First-principles data

Compound, Space group, Case, experimental value, Theory, Remark, Result
C15b ZrNi5, -, -, -, r²SCAN+rVV10, -, Zr spin moment 0.11 μB; Ni spin moment 0.69 μB
tetragonal Sm2Ti2O5S2, "I4/mmm, tetragonal", -, band gap 2.0 eV, DFT (PBE), 4f levels left out, calculated minimum direct energy gap 0.84 eV
trigonal Sr5Nb4O15, "P-3c1, trigonal", -, -, revPBE+D3, "of the electrons alone, at long wavelengths", refractive index 2.20; optical birefringence 0.152
rock-salt PbTe, "Fm-3m, cubic", at the r2SCAN+rVV10 geometry, band gap 0.31 eV (direct), B3LYP, -, calculated E_gap 1.60 eV
pyrite-type MnTe2, Pa-3, -, -, PBE0, -, calculated E_gap 1.41 eV
vacancy-ordered double perovskite Rb2TeBr6, -, -, a = 10.713 Å (X-ray diffraction), r²SCAN+D3, -, a 10.741 Å
monoclinic CuO, C2/c, -, -, r²SCAN+U, the highest of several in any direction; with HSE06's ε∞, wavenumber of the LO mode at the zone centre 667 cm-1
cubic Tl2O3, "Ia-3, cubic", -, band gap 1.4 eV (degenerate n-type), BEEF-vdW, -, calculated E_gap 0.00 eV
CsCeCdSe3, Cmcm, -, -, DFT-LDA, -, net magnetization 0.17 μB per atom
cubic DyNiSb, "F-43m, cubic", -, a = 6.298 Å (powder), RPBE, -, a 6.414 Å
InAs, -, -, a = 6.058 Å (cubic), SCAN, -, a 6.098 Å
GdCd4O(BO3)3, Cm, -, -, r²SCAN0, -, calculated minimum direct energy gap 4.93 eV
BaZnOS, Cmcm, on the r2SCAN structure, -, LAK, -, calculated minimum direct energy gap 3.33 eV
tetragonal LaAuSb2, "P4/nmm, tetragonal", -, -, r²SCANh, -, ΔHf -0.91 eV/atom
monoclinic Rb5Li6B11O22, "C2, monoclinic", using the r²SCAN-relaxed structure, -, "G₀W₀@r²SCAN, plus r²SCAN's shift by spin-orbit coupling", -, calculated E_gap 7.75 eV
cubic Sr, "Fm-3m, cubic", -, -, revTPSS, -, net magnetization 0.00 μB per atom
D03 Fe3Ga, "Fm-3m, cubic", -, -, optB86b-vdW, -, bulk modulus K 187 GPa
B1 YbTe, -, -, zone-centre LO phonon 145 cm⁻¹ (IR), vdW-DF3-opt2, "the same as without the splitting, since it is a metal in vdW-DF3-opt2", highest zone-centre mode frequency (LO/TO splitting included) 121 cm-1
tetragonal Mn3Ta2O8, "I41/a, tetragonal", -, -, HSE06+D3, D3 may have made this false, Mn spin moment 4.26 μB
TmPt2, Fd-3m, -, -, PBE+D3, -, ΔHf -1.09 eV/atom
montebrasite (LiAl(PO4)(OH)), -, geometry optimized at the r²SCAN-D4 level, -, r2SCAN meta-GGA, -, optical dielectric constant 2.64
scheelite CaWO4, -, -, "shear modulus 37.23 GPa (tetragonal, 293 K, Hill average of single-crystal elastic constants), Young's modulus 96 GPa, Poisson's ratio 0.299 (tetragonal, 293 K, Hill average of measured adiabatic single-crystal elastic constants), C11 150.6 GPa (4.2 K, ultrasound velocities), C12 63.5 GPa (300 K, ultrasound velocities), C13 58.9 GPa (4.2 K, ultrasound velocities)", vdW-DF-cx, -, G_iso 33.9 GPa; effective isotropic Young modulus Y 89.3 GPa; isotropic Poisson ratio ν 0.316; elastic constant C11 146 GPa; elastic constant C12 67.1 GPa; elastic constant C13 44.8 GPa
paramelaconite (Cu4O3), -, -, "ordered moment 0.46 μB (for Cu, on Cu²⁺, the only magnetic site, by neutron diffraction, on a natural single crystal)", revTPSS, -, Cu spin moment 0.49 μB
B2 CsBr, -, -, "static permittivity 6.68 (CsCl structure, 300 K, 500 Hz to 20 MHz)", revPBE, -, static dielectric constant κ 14.7